Simulation summary

## perovskite RbMnF3 (No. 221)
PBE+U results
lattice constant a: 4.326 Å
lab value: a = 4.24 Å

## K2Ce(PO4)2 (No. 141)
vdW-DF-cx results
lattice constant a: 6.876 Å
lattice constant c: 17.712 Å
lab value: a = 7.032, c = 16.68 Å (diffraction)

## ZrCl3 (No. 193)
r²SCAN-L results
lattice constant a: 6.506 Å
lattice constant c: 6.023 Å
lab value: a = 6.384, c = 6.134 Å (powder, Guinier X-ray diffraction)

## Bi6Cu3S10I (No. 62)
vdW-DF2 results
remark: it relaxed far from the starting structure
lattice constant a: 19.163 Å
lattice constant b: 4.245 Å
lattice constant c: 27.661 Å
lab value: a = 17.476, b = 4.008, c = 27.391 Å (296 K, diffraction, on the paper's own axes)

## CeRhAs (Pnma)
AM05 results
lattice constant a: 7.100 Å
lattice constant b: 4.333 Å
lattice constant c: 7.356 Å
lab value: a = 7.535, b = 4.308, c = 7.365 Å (on the paper's own axes)

## Ca2Ta2O7 (C2)
B3LYP results
lattice constant a: 12.817 Å
lattice constant b: 7.445 Å
lattice constant c: 42.906 Å
cell angle β: 95.72 degrees

## FeB-type ThSi
r²SCAN+rVV10 results
lattice constant a: 7.974 Å
lattice constant b: 4.109 Å
lattice constant c: 5.900 Å
lab value: a = 7.88, b = 4.15, c = 5.89 Å (diffraction, on the paper's own axes)

## rock-salt ZrN (Fm-3m)
PBE+D3 results
lattice constant a: 4.559 Å
lab value: a = 4.567 Å (NaCl type)